orthorhombic SiS2, uniaxial strain ε = -1.5% along [010]
functional: HSE06 hybrid DFT
calculated energy gap: 3.76 eV

MoSeS (P-6m2)
functional: PBE+D3(BJ)
lattice parameter a: 3.212 Å
unit cell dimension c: 24.84 Å
calculated density: 6.194 g/cm³
avg. NN distance r_NN: 2.454 Å

Cr3CBi (Cmcm)
functional: DFT (PBE)
lattice parameter a: 3.073 Å
b-axis lattice constant: 12.28 Å
unit cell dimension c: 7.652 Å

MnFe3 (P4/mmm)
functional: LDA (VWN)
calculated energy gap: 0.00 eV

Fe14CoNi (Cmmm), ε_biax = +2% in the (001) plane
functional: DFT (PBE)
electronic DOS in a window of about ±0.4 eV centered on the Fermi energy: 0.794 states/eV per atom
near-E_F spin polarization: -6.20 %
maximum atom-resolved spin moment: 2.591 Bohr magnetons

MoVS2Se2 (P3m1), +1.5% biaxial strain in the (0001) plane
functional: PBE+D3(BJ)
lattice strain perpendicular to the (0001) planes: -0.656 %

AgCuCl2 (P-4m2)
functional: PBE+D3(BJ)
conduction-band effective mass: 0.29 m₀

Ge3C (P3m1), +1.2% biaxial strain in the (10-10) plane
functional: GFN1-xTB (tight binding)
electronic DOS in a window of about ±0.2 eV centered on the Fermi energy: 0.085 states/eV per atom
ΔE vs. the undeformed cell: 2.830 meV/atom
average in-plane stress (σ_xx + σ_yy)/2 (tensile > 0): 1.936 GPa

ordered Zr0.5Ti0.5SnS4 (C2/m), ε_biax = -1.2% in the (001) plane
functional: r2SCAN meta-GGA
lattice parameter a: 12.35 Å
b-axis lattice constant: 7.248 Å
unit cell dimension c: 7.182 Å
calculated density: 3.892 g/cm³
avg. NN distance r_NN: 2.493 Å
shortest Sn nearest-neighbour distance: 2.534 Å

rammelsbergite (NiAs2) (Pnnm), uniaxial strain ε = +3.6% along [010]
functional: PET-OMat-S (machine-learned potential)
ΔE vs. the undeformed cell: 13.29 meV/atom
stress along the uniaxial loading direction (positive for tension): 7.091 GPa

LaOBiS2, sheet
functional: DFT (PBE)
lattice parameter a: 4.037 Å
avg. NN distance r_NN: 2.528 Å
separation of the outermost nuclei along the surface normal: 11.20 Å
shortest S nearest-neighbour distance: 2.502 Å
d_max from S to its first coordination shell: 2.880 Å

ordered Ge0.75Si0.25 (R3m)
functional: DFT-LDA
frequency of the lowest Γ-point optical mode (negative values denote imaginary frequencies): 65.27 1/cm

WReS2Te2 (P-6m2)
functional: PBE+D3(BJ)
formation energy per atom: -0.20 eV/atom

Sc2AlBN4 (Pm)
functional: DFT (PBEsol)
calculated density: 3.883 g/cm³
avg. NN distance r_NN: 1.802 Å
lattice parameter a: 3.395 Å
b-axis lattice constant: 3.128 Å
unit cell dimension c: 7.398 Å
conventional-cell β: 90.08 degrees

TaCuAl (Amm2), at 2 GPa
functional: r2SCAN meta-GGA
volume per atom: 14.2 Å^3/atom

Na2AgBi3S6 (C2/m)
functional: r2SCAN meta-GGA
conduction-band effective mass: 0.26 m₀

Hf2ZrC3 (I4/mmm)
functional: r2SCAN meta-GGA
remark: without LO-TO splitting
highest-frequency Γ mode without LO–TO splitting: 623 1/cm

NaLaZr2O6 (Pmm2)
functional: SevenNet-0 (machine-learned potential)
bulk modulus B_0: 125 GPa

SnC9Si6 (P3m1)
functional: PET-MAD-S 1.6 (machine-learned potential)
formation energy per atom: 0.47 eV/atom

ordered Sb2Se1.5Te1.25S0.25, sheet
functional: DFT-LDA
remark: doubtful
E_vac − E_CBM: 4.24 eV

Ba4HfZrTi2O12 (Amm2), +2% biaxial strain in the (100) plane, other dimensions held
functional: PET-OMat-S (machine-learned potential)
ΔE vs. the undeformed cell: 10.24 meV/atom
average in-plane stress (σ_xx + σ_yy)/2 (tensile > 0): 5.375 GPa

Ti3Hf (P63/mmc)
functional: DFT-LDA
electronic DOS in a window of about ±0.2 eV centered on the Fermi energy: 1.068 states/eV per atom

EuBi2O4Br (P4/mmm), -2.4% biaxial strain in the (001) plane
functional: DFT (PBE)
maximum atom-resolved spin moment: 5.996 Bohr magnetons
ΔE vs. the undeformed cell: 14.21 meV/atom
average in-plane stress (σ_xx + σ_yy)/2 (tensile > 0): -5.115 GPa

FeCl2 (R-3m)
functional: DFT (PBEsol)
total magnetic moment per atom: 1.33 μ_B/atom
measured: saturation moment per atom = 1.467 μB (single crystal, in a saturating field, 4.2 K, saturation magnetisation above the metamagnetic transition)